PBE+D3(BJ) run on BiAl2PO8 (P222) finished: formation energy from the elements = -1.77 eV per atom
r2SCAN run on Zr5CaBa4O15 (Cmmm) finished: formation energy from the elements = -3.56 eV per atom
PBEsol run on diamond cubic Si (Fd-3m) finished: atomic volume = 20.0 Å3/atom; vs experimental value: volume 20.02 Å³/atom (298 K, diffraction)
PBE+D3(BJ) run on Nb3VS4Se4 (P3m1) finished: crystallographic density Dx = 5.511 g/cm³, mean nearest-neighbour distance = 2.491 Å, lattice parameter a = 3.332 Å, lattice constant c = 24.25 Å, mean distance between the vanadium site and the 6 closest atoms = 2.441 Å